DFT results

formula  symmetry  case  functional  remark  result  expt.
In3GaSe3S  P3m1  Zn substituting for Ga, 1 in 4  PBE+D3(BJ)  -  unit-cell parameter a 3.925 Å; cell parameter along the c axis 16.26 Å; average distance from the impurity site to the 4 nearest atoms 2.480 Å; volumetric strain based on volume per atom -1.074 %  -
SnZnTe2  R3m  2D slab, 3L  PBE+D3(BJ)  -  avg. NN distance r_NN 2.711 Å; thickness d from the bottommost to the topmost atom 21.50 Å; mean spacing of neighbouring layers 8.211 Å  -
Li2CuMoWO8  P1  neutral Li vacancy (site 2 of 2), 26-atom cell  HSE03  doubtful  calculated largest gap near E_F 1.007 eV  -
(0 0 1) B1 sodium fluoride surface  -  slab thickness = 11.3 Å  r2SCAN+D3(BJ)  doubtful: it includes the strain energy of another functional's geometry  surface energy per unit area 0.53 J m⁻²  -
(1 1 0) chalcopyrite magnesium silicon nitride surface  I-42d  slab thickness = 8.1 Å  HSE06@PBE  -  calculated bandgap 3.84 eV  bulk MgSiN2 (wurtzite-type superstructure, orthorhombic, Pna21): band gap = 5.6 eV (powder, X-ray absorption and emission spectroscopy)
Co  Fm-3m  (111) surface, 10.0 Å film  DFT (PBEsol)  -  avg. NN distance r_NN 2.416 Å; film thickness (nucleus to nucleus) 7.945 Å; minimum interatomic distance 2.408 Å  -
eta-AuSn4  Ccce  -  DFT (PBEsol)  -  density of electronic states g(E) within roughly 0.4 eV on either side of the Fermi level 0.402 states/eV per atom  -
Al2NP  R3m  (11-20) surface, 3.4 Å film  hybrid DFT (HSE06)  -  calculated bandgap 3.60 eV  -
CoNiCuPd  Pmm2  -  DFT (r2SCAN)  -  density of electronic states g(E) within roughly 0.4 eV on either side of the Fermi level 0.870 states/eV per atom; spin polarization near E_F -65.60 %; highest spin magnetic moment among all atomic sites 2.075 μB; mixing enthalpy with respect to Pmm2 CoNiCu2 and Pmm2 CoNiPd2 -22.57 meV atom⁻¹  -
Au4PbBi  I-4m2  tin replacing bismuth (Sn_Bi), 1-in-4 doping, with -0.8% equibiaxial strain parallel to (001)  DFT (LDA)  doubtful: it includes the strain energy of another functional's geometry  substitution energy E_sub 0.15 eV  -
moncheite (platinum ditelluride)  -  -  MACE-MPA-0 (machine-learned potential)  -  mean atomic volume 26.1 A^3/atom  volume = 24.43 Å³/atom (diffraction)
SnGeSe4  P2/m  -  PBE+D3(BJ)  -  ΔH_f -0.25 eV per atom  -
Mg2MnB6  C2/m  (001) surface, 6.1 Å film  DFT (PBEsol)  -  density of electronic states g(E) within roughly 0.2 eV on either side of the Fermi level 0.392 states/eV per atom; spin polarization near E_F 36.94 %; highest spin magnetic moment among all atomic sites 2.272 μB  -
CdHgZn3S5  R3m  (11-20) surface, 5.9 Å film  DFT (PBE)  -  calculated direct gap E_g,dir 2.042 eV  -
(0 1 0) NbAl surface  Cmmm  slab thickness = 6.4 Å  DFT (PBEsol)  -  calculated bandgap 0.00 eV  -
Ge2PBr  -  selenium replacing bromine (Se_Br) in a sheet, site fraction 1/8  DFT (PBE)  -  unit-cell parameter a 3.766 Å; b-axis lattice constant 4.685 Å; thickness d from the bottommost to the topmost atom 8.654 Å; average distance from the impurity site to the 2 nearest atoms 2.451 Å; relative change in area per atom 1.173 %  -
CuO  P42/mmc  (101) surface, 5.1 Å film  PET-OMat-S (machine-learned potential)  -  surface energy per unit area 0.55 J m⁻²  -
Li3AlGa2S6  C2  2D slab, 3L  r2SCAN+D3(BJ)-ATM  -  conduction band minimum below the vacuum level 4.42 eV  -
(0 0 1) Sc2SnO5 surface  Cmcm  slab thickness = 5.2 Å  DFT (LDA)  -  calculated bandgap 2.85 eV  -
InN  F-43m  -  vdW-DF-cx  -  calculated bandgap 0.00 eV  band gap = 0.61 eV (zincblende, direct)
In2Al2PAs3  R3m  neutral arsenic monovacancy (V_As) (next to 1 Al and 3 In), 32-atom simulation cell, with respect to the elemental phases  PET-OMat-S (machine-learned potential)  -  defect formation enthalpy ΔH_f 2.16 eV  -
Pt2ZnAg  P4/mmm  lithium replacing silver (Li_Ag), site fraction 1/8  DFT (PBEsol)  -  density of electronic states g(E) within roughly 0.4 eV on either side of the Fermi level 0.448 states/eV per atom  -
(0 1 0) MgZnO2 surface  Cm  slab thickness = 8.2 Å  PBE+D3  -  calculated direct gap E_g,dir 2.054 eV  MgZnO2 (alloy, P63mc): band gap = 4.5 eV (film)
Zr3Ga2  P4/mbm  -  DFT (PBE)  doubtful: it includes the strain energy of another functional's geometry  ΔH_f -0.54 eV per atom  -
NaScO2  R-3m  cadmium replacing sodium (Cd_Na), 1-in-7 doping, with +4.5% equibiaxial strain parallel to (0001)  PBE+D2  doubtful  net spin magnetization integrated over the cell 0.483 μB; highest spin magnetic moment among all atomic sites 0.093 μB  -
TiGe2O6  C222  -  MS2  doubtful: it includes the strain energy of another functional's geometry  mixing enthalpy with respect to P6222 TiO2 and P6222 GeO2 -21.16 meV atom⁻¹  -
In6P5As  C222  Zn substituting for In (next to 1 As and 3 P), 1 in 12  PET-OMat-S (machine-learned potential)  -  substitution energy E_sub 0.37 eV  -
BiSb3STe3Se2  Cm  -  PBE+D3(BJ)  -  average distance from Te to its 2 nearest neighbors 2.954 Å; average distance from Se to its 2 nearest neighbors 2.815 Å  -
(11-20) Ge5SiC2 surface  P3m1  slab thickness = 3.6 Å  PET-OMAD-S (machine-learned potential)  -  surface energy per unit area 0.65 J m⁻²  -
Pt6SiGe2  P-6  -  DFT (PBE)  -  ΔH_f -0.43 eV per atom  -
sodium hexafluoroarsenate (NaAsF6)  Fm-3m  (0 0 1) surface plane, slab thickness = 12.1 Å  hybrid DFT (HSE06)  -  VBM depth below vacuum 11.52 eV  -
WMoS2Se2  P-6m2  iron replacing molybdenum (Fe_Mo), site fraction 1/4  PBE+D3(BJ)  -  unit-cell parameter a 3.217 Å; cell parameter along the c axis 12.33 Å; average distance from the impurity site to the 6 nearest atoms 2.345 Å; volumetric strain based on volume per atom -0.464 %  -